First-principles data

[LDA] Ga6TeS2Se3 [P321]: hole effective mass mh* harmonically averaged over directions = 0.217 m_e
[GGA-PBEsol] GaIn3Se3S, 2D sheet: conduction band minimum below the vacuum level = 4.44 eV
[GGA-PBE] LiCu2P2 [I4/mmm]: unit-cell parameter a = 3.911 angstrom, cell parameter along the c axis = 9.557 angstrom, density = 4.453 g cm⁻³, average nearest-neighbor distance ⟨dNN⟩ = 2.399 angstrom, minimum interatomic distance = 2.159 angstrom [experimental value: a = 3.887, c = 9.55 Å (diffraction)]
[GGA-PBEsol] ScSnSbS4 [F222]: cell volume per atom = 22.9 Å3/atom